PBEsol+D3 predicts that ordered MgS0.6Se0.4 (space group R3m, #160) has a formation energy from the elements of -1.39 eV atom⁻¹.
PBE predicts that a free-standing 2D crystal of SnZrTe4 (in-plane εxx = εyy = +3%) has a nearest-neighbor distance averaged over all atoms of 2.945 angstrom, a thickness d from the bottommost to the topmost atom of 3.471 angstrom, a shortest center-to-vertex distance in the Te coordination polyhedron of 2.932 angstrom and a longest Te bond length in the first coordination shell of 3.095 angstrom.
LDA predicts that Nb3TiO8 (space group P2/m, #10) (-1.5% [001] uniaxial strain) has an electronic density of states near the Fermi level (within about 0.4 eV) of 0.469 states/eV per atom.
PBEsol gives YbSnWO6 (space group P4mm) (at 6 GPa) an electronic density of states near the Fermi level (within about 0.2 eV) of 0.694 states/eV per atom.
SevenNet-l3i5 (machine-learned potential) gives ordered Mg0.5Hg0.5S0.75Se0.25 (space group P3m1, #156) (remark: without LO-TO splitting) a highest-frequency Γ mode without LO–TO splitting of 329 cm^-1.
PET-OMAD-S+D3(BJ) (machine-learned potential) gives Sc6GaN7 (space group R-3m, #166) a bulk modulus B of 216 GPa.
PBEsol predicts that cubic perovskite BaFeO3 (nonmagnetic calculation) (remark: doubtful) has an electronic density of states near the Fermi level (within about 0.4 eV) of 1.222 states/eV per atom.
rev-vdW-DF2 gives a free-standing 2D crystal of MoSe2 (molybdenum(IV) selenide) a calculated lowest direct bandgap of 1.467 eV.
HSE03 gives fluorite PrO2 (space group Fm-3m) (at 12 GPa) a magnetization M of 0.33 μ_B/atom.
PBE+U predicts that Li4V5O12 (space group P-3, #147) has a formation energy from the elements of -2.44 eV atom⁻¹.
LDA predicts that NbAs (niobium monoarsenide) (space group I41md, #109) has an arithmetic mean of the Voigt and Reuss shear moduli of 98.84 GPa, an E_VRH of 252.0 GPa, an elastic constant C11 of 305.2 GPa, an elastic constant C12 of 162.1 GPa, an elastic constant C13 of 129.7 GPa and an elastic constant C33 of 244.0 GPa.
PET-OMat-S (machine-learned potential) predicts that ordered AlP0.25As0.75 (space group P-43m, #215) (+1% [001] uniaxial strain) has a V/N of 22.9 Å³/atom.
PET-OMat-S (machine-learned potential) predicts that CeTi (space group R-3m, #166) has a lowest Γ-point phonon frequency excluding acoustic modes (imaginary reported as negative) of 35.40 cm^-1.
vdW-DF2 gives VOCl (space group Pmmn) (-2.4% biaxial strain in the (001) plane, other dimensions held) a magnetization M of 0.67 μ_B/atom.
When unstrained PtMn (P4/mmm) is measured, the ordered moment is 4.3 μB (for Mn, atomically ordered). PBEsol predicts that L10 PtMn ((110) plane strained biaxially by -0.5%) (remark: not the ground state) has an electronic density of states near the Fermi level (within about 0.2 eV) of 0.623 states/eV per atom, a mean Fermi speed of 4.789 10⁵ m/s, a spin polarization near the Fermi level of -6.79 %, a maximum site-projected spin moment of 3.618 Bohr magnetons, an E(ε) − E(0) of 0.730 meV per atom and a ⟨σ∥⟩ (tension positive) of -1.378 GPa.
PBEsol gives Rb3MnF6 (space group I4/mmm, #139) a formation energy from the elements of -2.61 eV atom⁻¹.
MACE-MPA-0 (machine-learned potential) gives Ru2AsS (space group Pmm2, #25) (remark: doubtful: it relaxed to a cell whose proportions differ from the given one's by over 8%) a V/N of 15.2 Å³/atom.
As measured, TaO2 (I41/a) has a volume of 11.31 Å³/atom (diffraction). PBEsol predicts that rutile-type tantalum(IV) oxide has a V/N of 11.7 Å³/atom.
AM05 predicts that Fe5B2Si (space group I4/mcm, #140) (+1.5% axial strain along [001] at fixed cross-section) has an electronic density of states near the Fermi level (within about 0.4 eV) of 0.884 states/eV per atom, a spin polarization near the Fermi level of -42.25 % and a maximum site-projected spin moment of 2.104 Bohr magnetons.
PBEsol predicts that Y2Ru3Fe3Si4 (space group P2/m, #10) has a magnetization M of 0.34 μ_B/atom.
Experimentally, unstrained PtGe (Pnma) has a volume of 16.08 Å³/atom (diffraction). PBEsol gives MnP-type platinum monogermanide (space group Pnma, #62) (-1% [010] uniaxial strain) a V/N of 16.4 Å³/atom.
PBEsol predicts that CsAsF6 (caesium hexafluoroarsenate) (space group R-3, #148) (lattice fixed to that of RbAsF6) has a static εr of 4.4.
PBEsol gives AlVGe2 (space group R3m, #160) a V/N of 18.1 Å³/atom.
As measured, GaAlO3 (alloy, R-3c) has a band gap of 6.45 eV (film, XPS energy-loss onset). PBE predicts that GaAlO3 (space group Cm, #8) has a calculated lowest direct bandgap of 3.106 eV.